First-principles data

According to SevenNet-l3i5 (machine-learned potential), Ru8GeSi7 (space group #123) has a modulus of rigidity (Hill average) of 61.15 GPa, an E_Hill of 170.5 GPa, a C11 of 348.1 GPa, a C12 of 237.7 GPa, a C13 of 221.0 GPa and a C33 of 357.2 GPa. At the PET-OMat-S (machine-learned potential) level, V2MnSn5Si (space group #5) (remark: doubtful: it relaxed to a cell whose proportions differ from the given one's by over 8%) shows a modulus of rigidity (Hill average) of 18.85 GPa, an E_Hill of 50.01 GPa, a highest Γ-point phonon frequency of the simulation cell of 330.3 1/cm, a Poisson's ratio (Voigt–Reuss–Hill average) of 0.327, a longitudinal acoustic velocity (polycrystalline average) of 3.167 km s⁻¹ and a polycrystalline transverse sound velocity of 1.607 km s⁻¹. At the PET-OMat-S (machine-learned potential) level, BaAg2VS4 (space group I222) shows a modulus of rigidity (Hill average) of 14.60 GPa, an E_Hill of 38.78 GPa, a Poisson's ratio (Voigt–Reuss–Hill average) of 0.328, a longitudinal acoustic velocity (polycrystalline average) of 3.526 km s⁻¹, a polycrystalline transverse sound velocity of 1.784 km s⁻¹ and a Θ_D (elastic) of 206.2 K. According to MACE-MPA-0 (machine-learned potential), TaNi4Ga (space group C2/m) has a modulus of rigidity (Hill average) of 53.70 GPa, an E_Hill of 146.5 GPa, a Poisson's ratio (Voigt–Reuss–Hill average) of 0.364, a longitudinal acoustic velocity (polycrystalline average) of 4.827 km s⁻¹, a polycrystalline transverse sound velocity of 2.234 km s⁻¹ and a Θ_D (elastic) of 322.9 K. According to Stillinger-Weber (force field), ZnHg4Se2Te3 (space group #8) has a modulus of rigidity (Hill average) of 17.33 GPa, an E_Hill of 46.46 GPa, a highest Γ-point phonon frequency of the simulation cell of 292.2 1/cm, an alloy formation enthalpy from the Imm2 parent compounds Zn5Se2Te3 and Hg5Se2Te3 of 5.828 meV atom⁻¹, a Poisson's ratio (Voigt–Reuss–Hill average) of 0.341 and a longitudinal acoustic velocity (polycrystalline average) of 3.041 km s⁻¹. At the PET-MAD-S 1.6 (machine-learned potential) level, Ca3PdCu (space group #11) shows a modulus of rigidity (Hill average) of 14.81 GPa, an E_Hill of 38.99 GPa, a Poisson's ratio (Voigt–Reuss–Hill average) of 0.316, a longitudinal acoustic velocity (polycrystalline average) of 3.851 km s⁻¹, a polycrystalline transverse sound velocity of 1.996 km s⁻¹ and a Θ_D (elastic) of 224.8 K. At the PET-MAD-S 1.6 (machine-learned potential) level, Nb8Au (space group #139) shows a modulus of rigidity (Hill average) of 37.50 GPa, an E_Hill of 103.3 GPa, a C11 of 196.1 GPa, a C12 of 112.8 GPa, a C13 of 117.5 GPa and a C33 of 182.7 GPa. At the EAM (force field) level, NiCu2Al (space group #160) (remark: doubtful: it relaxed to a cell whose proportions differ from the given one's by over 8%) shows a modulus of rigidity (Hill average) of 27.06 GPa, an E_Hill of 72.70 GPa, a C11 of 122.2 GPa, a C12 of 56.80 GPa, a C13 of 45.62 GPa and a C33 of 158.4 GPa. According to SevenNet-0 (machine-learned potential), Sr2MgNiIn6 (space group #164) has a modulus of rigidity (Hill average) of 11.44 GPa, an E_Hill of 31.29 GPa, a C11 of 61.08 GPa, a C12 of 35.80 GPa, a C13 of 30.52 GPa and a C33 of 44.69 GPa. According to SevenNet-l3i5 (machine-learned potential), Pt8Cu (space group #139) has a modulus of rigidity (Hill average) of 58.86 GPa, an E_Hill of 161.8 GPa, a C11 of 317.4 GPa, a C12 of 142.1 GPa, a C13 of 190.4 GPa and a C33 of 260.2 GPa. At the MACE-MPA-0 (machine-learned potential) level, SiSO (space group I212121) shows a modulus of rigidity (Hill average) of 14.88 GPa, an E_Hill of 38.94 GPa, a Poisson's ratio (Voigt–Reuss–Hill average) of 0.308, a longitudinal acoustic velocity (polycrystalline average) of 4.866 km s⁻¹, a polycrystalline transverse sound velocity of 2.561 km s⁻¹ and a Θ_D (elastic) of 321.9 K. According to SevenNet-0 (machine-learned potential), Zn2ZrSn3O10 (space group #8) has a modulus of rigidity (Hill average) of 44.69 GPa, an E_Hill of 120.9 GPa, a highest Γ-point phonon frequency of the simulation cell of 687.5 1/cm, a Poisson's ratio (Voigt–Reuss–Hill average) of 0.352, a longitudinal acoustic velocity (polycrystalline average) of 5.938 km s⁻¹ and a polycrystalline transverse sound velocity of 2.834 km s⁻¹. At the PET-OMat-S (machine-learned potential) level, Hf2CoCuGe2 (space group #156) shows a modulus of rigidity (Hill average) of 77.97 GPa, an E_Hill of 197.3 GPa, a C11 of 252.4 GPa, a C12 of 107.6 GPa, a C13 of 89.41 GPa and a C33 of 196.3 GPa. According to PET-OMAD-S (machine-learned potential), NbMo3 (space group #71) has a modulus of rigidity (Hill average) of 81.84 GPa, an E_Hill of 219.9 GPa, a Poisson's ratio (Voigt–Reuss–Hill average) of 0.343, a longitudinal acoustic velocity (polycrystalline average) of 5.852 km s⁻¹, a polycrystalline transverse sound velocity of 2.859 km s⁻¹ and a Θ_D (elastic) of 381.1 K. At the SevenNet-0 (machine-learned potential) level, Ti2NiAl3 (space group #194) shows a modulus of rigidity (Hill average) of 58.45 GPa, an E_Hill of 154.2 GPa, a C11 of 221.5 GPa, a C12 of 106.2 GPa, a C13 of 100.5 GPa and a C33 of 219.0 GPa. According to PET-OMat-S+D3(BJ) (machine-learned potential), Mg3CdHgSeTe4 (space group P1) has a modulus of rigidity (Hill average) of 12.36 GPa, an E_Hill of 33.66 GPa, a highest Γ-point phonon frequency of the simulation cell of 284.4 1/cm, an alloy formation enthalpy from the I-4 parent compounds Cd4HgSeTe4 and Mg4HgSeTe4 of -0.092 meV atom⁻¹, a Poisson's ratio (Voigt–Reuss–Hill average) of 0.362 and a longitudinal acoustic velocity (polycrystalline average) of 3.369 km s⁻¹. According to PET-MAD-S 1.6 (machine-learned potential), TaIrAl (space group #189) has a modulus of rigidity (Hill average) of 84.95 GPa, an E_Hill of 222.7 GPa, a C11 of 334.9 GPa, a C12 of 163.9 GPa, a C13 of 113.0 GPa and a C33 of 321.7 GPa. At the PET-OMat-S (machine-learned potential) level, Cs4Mg2Cd2SbAs3 (space group #42) shows a modulus of rigidity (Hill average) of 11.49 GPa, an E_Hill of 27.90 GPa, a highest Γ-point phonon frequency of the simulation cell of 233.0 1/cm, an alloy formation enthalpy from the P-4m2 parent compounds Cs2MgCdAs2 and Cs2MgCdSb2 of 8.189 meV atom⁻¹, a Poisson's ratio (Voigt–Reuss–Hill average) of 0.214 and a longitudinal acoustic velocity (polycrystalline average) of 2.600 km s⁻¹. According to PET-OMAD-S (machine-learned potential), ZnInGa (space group C2/m) has a modulus of rigidity (Hill average) of 14.50 GPa, an E_Hill of 40.00 GPa, a Poisson's ratio (Voigt–Reuss–Hill average) of 0.379, a longitudinal acoustic velocity (polycrystalline average) of 3.234 km s⁻¹, a polycrystalline transverse sound velocity of 1.426 km s⁻¹ and a Θ_D (elastic) of 178.3 K. According to HSE, yttrium orthovanadate (YVO4) (space group #141) has a modulus of rigidity (Hill average) of 53.60 GPa, an E_Hill of 142.3 GPa, a C11 of 245.2 GPa, a C12 of 47.57 GPa, a C13 of 87.90 GPa and a C33 of 323.2 GPa. In experiments on YVO4 (I41/amd), the Young's modulus is 133 GPa, the C11 is 244.5 GPa (zircon, 300 K, ultrasonic), the C12 is 48.9 GPa, the C13 is 81.2 GPa and the C33 is 313.7 GPa (zircon, 300 K, ultrasonic). At the PET-MAD-S 1.6+D3(BJ) (machine-learned potential) level, Sn3GeSSe7 (space group #8) shows a modulus of rigidity (Hill average) of 18.30 GPa, an E_Hill of 47.27 GPa and a Poisson's ratio (Voigt–Reuss–Hill average) of 0.292. According to Stillinger-Weber (force field), CdHg2Zn2Te5 (space group #5) has a modulus of rigidity (Hill average) of 17.68 GPa, an E_Hill of 47.08 GPa, a Poisson's ratio (Voigt–Reuss–Hill average) of 0.331, a longitudinal acoustic velocity (polycrystalline average) of 3.221 km s⁻¹, a polycrystalline transverse sound velocity of 1.618 km s⁻¹ and a Θ_D (elastic) of 171.0 K. According to PET-OMAD-S (machine-learned potential), Pb2CN2Cl2 (space group #12) has a modulus of rigidity (Hill average) of 14.33 GPa, an E_Hill of 38.39 GPa, a Poisson's ratio (Voigt–Reuss–Hill average) of 0.339, a longitudinal acoustic velocity (polycrystalline average) of 3.147 km s⁻¹, a polycrystalline transverse sound velocity of 1.552 km s⁻¹ and a Θ_D (elastic) of 188.2 K. At the MACE-MPA-0 (machine-learned potential) level, HfPdSi (space group #11) shows a modulus of rigidity (Hill average) of 87.48 GPa, an E_Hill of 225.1 GPa, a Poisson's ratio (Voigt–Reuss–Hill average) of 0.287, a longitudinal acoustic velocity (polycrystalline average) of 5.231 km s⁻¹, a polycrystalline transverse sound velocity of 2.861 km s⁻¹ and a Θ_D (elastic) of 375.3 K. According to GGA-PBEsol, LiCaMgSiN3 (space group C2/m) has a modulus of rigidity (Hill average) of 64.13 GPa, an E_Hill of 160.2 GPa, a Poisson's ratio (Voigt–Reuss–Hill average) of 0.249, a longitudinal acoustic velocity (polycrystalline average) of 8.120 km s⁻¹, a polycrystalline transverse sound velocity of 4.694 km s⁻¹ and a Θ_D (elastic) of 686.8 K. According to PET-OMAD-S (machine-learned potential), RbKMg2BiSb (space group #44) has a modulus of rigidity (Hill average) of 12.50 GPa, an E_Hill of 31.04 GPa, a highest Γ-point phonon frequency of the simulation cell of 247.8 1/cm, an alloy formation enthalpy from the P4mm parent compounds RbKMg2Bi2 and RbKMg2Sb2 of 1.716 meV atom⁻¹, a Poisson's ratio (Voigt–Reuss–Hill average) of 0.241 and a longitudinal acoustic velocity (polycrystalline average) of 2.950 km s⁻¹. At the PET-OMat-S (machine-learned potential) level, Ba2SnSiGe2 (space group #7) shows a modulus of rigidity (Hill average) of 22.81 GPa, an E_Hill of 57.24 GPa, a highest Γ-point phonon frequency of the simulation cell of 267.5 1/cm, an alloy formation enthalpy from the P2/c parent compounds BaSiGe and BaSnGe of 8.984 meV atom⁻¹, a Poisson's ratio (Voigt–Reuss–Hill average) of 0.255 and a longitudinal acoustic velocity (polycrystalline average) of 3.644 km s⁻¹. At the PET-MAD-S 1.6 (machine-learned potential) level, Ta8Cd2C4AsP (space group #44) shows a modulus of rigidity (Hill average) of 87.59 GPa, an E_Hill of 222.0 GPa, a highest Γ-point phonon frequency of the simulation cell of 618.0 1/cm, an alloy formation enthalpy from the P-6m2 parent compounds Ta4CdC2As and Ta4CdC2P of 1.381 meV atom⁻¹, a Poisson's ratio (Voigt–Reuss–Hill average) of 0.267 and a longitudinal acoustic velocity (polycrystalline average) of 4.632 km s⁻¹. According to SevenNet-l3i5 (machine-learned potential), Nb12MoW3 (space group I4/mmm) has a modulus of rigidity (Hill average) of 29.07 GPa, an E_Hill of 83.29 GPa, a highest Γ-point phonon frequency of the simulation cell of 243.6 1/cm, an alloy formation enthalpy from the P4/mmm parent compounds Nb3Mo and Nb3W of 2.457 meV atom⁻¹, a Poisson's ratio (Voigt–Reuss–Hill average) of 0.433 and a longitudinal acoustic velocity (polycrystalline average) of 4.888 km s⁻¹. According to PET-OMAD-S (machine-learned potential), Li2AgPSe4 (space group #121) has a modulus of rigidity (Hill average) of 10.89 GPa, an E_Hill of 29.62 GPa, a C11 of 51.18 GPa, a C12 of 35.08 GPa, a C13 of 27.96 GPa and a C33 of 39.65 GPa. At the MACE-MPA-0 (machine-learned potential) level, RuNbO4 (space group #113) shows a modulus of rigidity (Hill average) of 74.41 GPa, an E_Hill of 201.7 GPa, a C11 of 293.4 GPa, a C12 of 234.8 GPa, a C13 of 174.9 GPa and a C33 of 336.7 GPa. At the HSE level, Cs5KH4F2 (space group #12) shows a modulus of rigidity (Hill average) of 8.42 GPa, an E_Hill of 20.66 GPa, an alloy formation enthalpy from the Immm parent compounds K3H2F and Cs3H2F of 11.57 meV atom⁻¹, a Poisson's ratio (Voigt–Reuss–Hill average) of 0.227, a longitudinal acoustic velocity (polycrystalline average) of 2.604 km s⁻¹ and a polycrystalline transverse sound velocity of 1.547 km s⁻¹.